Simulation summary

CuInSn (F-43m), (110) surface, 17.8 Å film by r²SCAN → work function φ 4.4 eV
B20 NiSi, (001) facet, 6.7 Å slab by GGA-PBEsol → theoretical VBM–CBM gap 0.0 eV [expt.: bulk NiSi (Pnma): band gap 0 eV (a metal, no gap)]
Co2GaGe2 (P-3m1), (0001) surface, 9.4 Å film by r²SCAN → work function φ 4.7 eV
Sr$_2$NH (R$\bar{3}$m), (11$\bar{2}$0) facet, 13.2 Å slab by PBEsol+D3(BJ) (remark: doubtful: it includes the strain energy of another functional's geometry) → specific surface energy 1.2 J/m^2
PdNi$_2$Zn$_3$, film, in (110) orientation,, ≈8-Å-thick layer by r²SCAN (remark: doubtful) → near-Fermi-level density of states (DOS, window half-width ≈ 0.2 eV) 0.572 states/eV per atom
Ti$_2$Ta$_2$C$_3$ (C2/m) by PET-OMAD-S (machine-learned potential) (remark: without LO-TO splitting) → highest phonon wavenumber at q = 0 (without LO–TO splitting) 706 cm^-1
Fe$_3$Al$_2$Si (P6$_3$/mmc), neutral Fe vacancy defect, 36-site supercell by GGA-PBEsol → near-Fermi-level density of states (DOS, window half-width ≈ 0.4 eV) 0.663 states/eV per atom, spin polarization near the Fermi level -31.74 %, net spin magnetization integrated over the cell 23.16 Bohr magnetons, largest local magnetic moment (spin contribution) 1.522 Bohr magnetons
Ta$_3$Co (Pm$\bar{3}$n) by r²SCAN → near-Fermi-level density of states (DOS, window half-width ≈ 0.4 eV) 0.678 states/eV per atom
TiV5W6 (Immm), (001) surface, 13.0 Å film by r²SCAN → near-Fermi-level density of states (DOS, window half-width ≈ 0.2 eV) 0.982 states/eV per atom
MgTiIrPt (I$\bar{4}$m2), (100) facet, 6.2 Å slab by r2SCAN+SOC → work function φ 4.4 eV
Sc5In4Ga (P4/mmm), (110) surface, 9.0 Å film by r2SCAN+SOC → theoretical VBM–CBM gap 0.0 eV
Ti$_2$MnFePt$_2$Al$_2$ (P$\bar{4}$m2), Ag atom occupying a Fe lattice site, 1 of 4 replaced by r²SCAN (remark: doubtful: the run may have ended in a false, metastable or unconverged electronic or spin state) → near-Fermi-level density of states (DOS, window half-width ≈ 0.4 eV) 0.691 states/eV per atom, spin polarization near the Fermi level -20.21 %, net spin magnetization integrated over the cell 17.59 Bohr magnetons, largest local magnetic moment (spin contribution) 3.545 Bohr magnetons